Calculated properties

Compound	Space group	System	experiment	Functional	Remark	Result
B2 PdCu	#221	-	volume = 13.34 Å³/atom (diffraction)	DFT (LDA)	-	average volume per atom 13 Å^3/atom
chalcopyrite AgAlTe<sub>2</sub>	-	-0.8% biaxial strain in the (001) plane	-	rev-vdW-DF2	-	electron band mass 0.10 mₑ
Au<sub>5</sub>Zn	#155	-	-	PET-OMat-S (machine-learned potential)	-	stiffness matrix element C44 18.82 GPa
B1 PbS	-	-	volume = 26.15 Å³/atom (diffraction)	optB86b-vdW	-	average volume per atom 26 Å^3/atom
Pb<sub>2</sub>GaNbO<sub>6</sub>	#123	-	-	DFT-PBEsol	-	harmonic average of the effective mass of holes over crystal directions 0.465 mₑ
TaSSe	#160	-	-	rVV10	-	formation energy -0.9 eV atom⁻¹
AlB<sub>3</sub>N<sub>4</sub>	#44	at 6 GPa	-	DFT (LDA)	doubtful	harmonic average of the effective mass of holes over crystal directions 1.105 mₑ
Si<sub>3</sub>CO<sub>8</sub>	#5	+1.5% biaxial strain in the (001) plane	-	PBE+D3	-	electron band mass 0.69 mₑ
HfSnO<sub>4</sub>	#115	-	-	DFT-PBE	-	average volume per atom 12 Å^3/atom
TaSbO<sub>5</sub>	#107	-	-	CHGNet 0.3.0 (machine-learned potential)	without LO-TO splitting	highest phonon wavenumber at q = 0 (without LO–TO splitting) 941 1/cm
vacancy-ordered double perovskite Cs<sub>2</sub>SnCl<sub>6</sub>	-	+2.4% uniaxial strain along [001]	-	DFT-PBEsol	-	crystal density 3.544 g/cm³; average nearest-neighbor distance ⟨d<sub>NN</sub>⟩ 2.715 Å; shortest Cl–neighbor distance in the first coordination shell 2.448 Å; maximum first-shell Cl–neighbour separation r<sub>max</sub> 2.459 Å; mean transverse normal strain -0.651 %
Tl<sub>2</sub>InSbS<sub>4</sub>	#111	-	-	DFT-r2SCAN	doubtful	electron band mass 0.44 mₑ
CoRuCu	I4mm	-	-	LAK	doubtful: it includes the strain energy of another functional's geometry	formation energy 0.3 eV atom⁻¹
Zr<sub>4</sub>Se<sub>3</sub>S<sub>3</sub>Te<sub>2</sub>	-	ultrathin sheet	-	DFT (LDA)	doubtful	work function φ 5.6 eV
LiNbO2	P63/mmc	+0.5% biaxial strain in the (0001) plane	-	HSE06@PBE	-	computed direct band gap 2.335 eV
Sr<sub>2</sub>ZrSnO<sub>6</sub>	#87	+0.75% biaxial strain in the (001) plane	-	HSE06@PBE	-	computed band gap 6.0 eV
ordered Mg<sub>0.4</sub>Zn<sub>0.6</sub>O	#44	-	-	DFT-r2SCAN	-	a-axis lattice constant 3.228 Å; b lattice parameter 16.09 Å; unit-cell parameter c 4.558 Å; crystal density 4.556 g/cm³; average nearest-neighbor distance ⟨d<sub>NN</sub>⟩ 1.968 Å; shortest Mg–neighbor distance in the first coordination shell 1.961 Å
CsW2S6	Fd-3m	-	-	AM05	-	average DOS within approximately ±0.4 eV of the Fermi level 0.477 states/eV per atom
ordered Ge<sub>0.75</sub>Si<sub>0.25</sub>	#186	+4.5% shear strain between [0001] and [1-100]	-	PBE0	-	computed direct band gap 1.381 eV
MgZr<sub>2</sub>TiBi<sub>2</sub>	#71	-	-	DFT-PBE	-	average volume per atom 23 Å^3/atom
ZnAl2SnN4	Pm	-	-	DFT-PBE	doubtful: it includes the strain energy of another functional's geometry	formation energy -0.6 eV atom⁻¹
LuAlTa<sub>2</sub>O<sub>8</sub>	#3	-	-	DFT-PBEsol	-	average volume per atom 11 Å^3/atom
Ga3AlAs2P2	Cm	-	-	DFT-PBEsol	-	lowest ω<sub>opt</sub>(Γ) (< 0 if imaginary) 63.88 1/cm
SnGeSi<sub>2</sub>O<sub>8</sub>	#6	+2% biaxial strain in the (010) plane, other dimensions held	-	DFT (LDA)	-	computed band gap 2.2 eV
La2TiScO6	P4/mmm	-	-	DFT-r2SCAN	-	average DOS within approximately ±0.2 eV of the Fermi level 0.420 states/eV per atom
CdAs<sub>2</sub>O<sub>6</sub>	#162	-	-	WC	-	electron band mass 0.24 mₑ
In<sub>2</sub>O<sub>3</sub>	#60	-	In2O3 (cubic, Ia-3): electron mass = 0.3 m_e	DFT-PBE	-	electron band mass 0.12 mₑ
NaP<sub>2</sub>BiSe<sub>6</sub>	#4	-0.5% biaxial strain in the (001) plane	-	DFT-PBE	-	harmonic average of the effective mass of holes over crystal directions 1.470 mₑ; elastic strain energy 0.181 meV per atom; mean in-plane normal stress in the tension-positive convention -0.177 GPa
ZrSiO<sub>4</sub>	#166	at 2 GPa	ZrSiO4 (I41/amd) at ambient pressure: volume = 10.90 Å³/atom (diffraction)	WC	-	average volume per atom 22 Å^3/atom
In<sub>3</sub>P<sub>2</sub>Sb	#156	-2% biaxial strain in the (0001) plane	-	DFT-PBEsol	-	a-axis lattice constant 4.207 Å; unit-cell parameter c 10.70 Å; crystal density 5.348 g/cm³; average nearest-neighbor distance ⟨d<sub>NN</sub>⟩ 2.569 Å; shortest P–neighbor distance in the first coordination shell 2.524 Å; maximum first-shell P–neighbour separation r<sub>max</sub> 2.563 Å
YSc<sub>2</sub>N<sub>3</sub>	#164	-	-	DFT-r2SCAN	doubtful	average electronic part of the relative permittivity 10.18; n<sub>avg</sub> (long-wavelength limit, mean over directions) 3.191
CrGeTe<sub>3</sub>	-	ultrathin sheet, +1.2% biaxial strain in its plane	-	DFT-PBE	-	computed band gap 0.4 eV